Simulation summary

compound  space group  method  bulk elastic modulus [GPa]  experimental value
AlB2-type CrB₂  P6/mmm  r2SCANh  218  bulk modulus 230 GPa (powder, high-pressure X-ray diffraction)